Simulation summary

formula & space group & case & theory & remark & cell volume per atom [Å³ per atom] & experiment \\
\hline
ZnAlPS & R3m & -1% biaxial strain parallel to (10$\bar{1}$0) & DFT-r2SCAN & - & 19.7 & - \\
Cs$_{2}$Rb$_{2}$AuBr$_{3}$ & Cmmm & - & BEEF-vdW & - & 49.2 & - \\
ZrMoS$_{4}$ & Pmmn & - & r2SCAN+rVV10 & - & 20.1 & - \\
VCuAl & P4/nmm & - & OFR2 & - & 13.1 & - \\
ordered Cd$_{0.5}$Hg$_{0.5}$S & R3m & - & DFT-r2SCAN & - & 25.7 & - \\
Ba$_{2}$Bi$_{2}$O$_{5}$ & Ima2 & - & MACE-MPA-0 (machine-learned potential) & - & 20.3 & - \\
wurtzite-derived Mg$_{2}$PN$_{3}$ & - & - & r2SCAN+D3(BJ) & - & 10.6 & volume = 10.87 Å³/atom (diffraction) \\
NiGe & P2$_{1}$3 & - & DFT-PBEsol & - & 12.6 & NiGe (Pnma): volume = 13.40 Å³/atom (diffraction) \\
PbSe$_{2}$ & Pnnm & - & AM05 & - & 31.5 & - \\
K$_{3}$Na$_{2}$AgTe$_{3}$ & Amm2 & - & DFT-PBEsol & - & 30.8 & - \\
La$_{3}$Y$_{3}$Zn$_{3}$Al$_{2}$Ga & Imm2 & - & DFT-r2SCAN & - & 25.1 & - \\
TaW$_{5}$ & Cmmm & under 6 GPa & DFT (LDA) & - & 15.4 & - \\
ordered In$_{0.5}$Al$_{0.5}$N & R3m & - & PET-OMat-S (machine-learned potential) & - & 13.2 & - \\
Sr4SSe3 & P4/mmm & - & DFT-r2SCAN & - & 30.1 & - \\
BiTeF & P6$_{3}$mc & +1% biaxial strain parallel to (0001) & PET-MAD-S 1.6 (machine-learned potential) & - & 28.3 & - \\
Cd2Hg2SeS3 & C2 & - & DFT-HSE06 & - & 26.6 & - \\
SrO$_{2}$ & Immm & - & BEEF-vdW & - & 16.0 & SrO2 (I4/mmm): volume = 13.76 Å³/atom (diffraction) \\
CsKNaAu3Bi2 & R3m & - & PET-OMAD-S (machine-learned potential) & - & 30.1 & - \\
monoclinic Au2AgCoIn2 & No. 5 & - & MACE-MPA-0 (machine-learned potential) & not the ground state & 19.0 & - \\
LiRhIn$_{2}$ & Fm$\bar{3}$m & - & r2SCAN+SOC & - & 16.9 & - \\
Ga$_{2}$AlAs$_{3}$ & I$\bar{4}$m2 & +1% biaxial strain parallel to (001) & N12 & - & 22.7 & - \\
InGa2P2As & I-4m2 & at 0.5 GPa & DFT-r2SCAN & - & 22.7 & - \\
YVS$_{4}$ & P$\bar{1}$ & under 1 GPa & BEEF-vdW & - & 25.1 & - \\
Ag$_{2}$Pb$_{2}$S$_{3}$ & C2/m & - & DFT-PBEsol & - & 23.6 & - \\
KNaHgTe$_{2}$ & I$\bar{4}$m2 & - & WC & - & 32.1 & - \\
Mg$_{2}$Y$_{2}$Au$_{2}$AgZn & P$\bar{4}$m2 & - & r2SCAN+SOC & - & 20.3 & - \\
MnPtF$_{6}$ & R$\bar{3}$ & +1% uniaxial strain parallel to [11$\bar{2}$0] & PET-OMat-S (machine-learned potential) & - & 14.5 & unstrained MnPtF6 (R-3): volume = 13.30 Å³/atom (diffraction) \\
Cu3VS3Se & R3m & - & r2SCAN+SOC & - & 20.0 & - \\
MoMn$_{2}$Al & Fm$\bar{3}$m & -1.5% biaxial strain parallel to (001) & DFT-r2SCAN & doubtful & 14.3 & - \\
Hf$_{3}$STe$_{2}$Se$_{3}$ & P1 & - & rVV10 & - & 27.7 & - \\
Mg$_{3}$Zr & P$\bar{6}$m2 & - & PET-OMat-S (machine-learned potential) & - & 22.5 & - \\
zinc blende SiC & - & +1.5% biaxial strain parallel to (111) & MEAM (force field) & - & 10.6 & unstrained SiC (F-43m): volume = 10.35 Å³/atom (diffraction) \\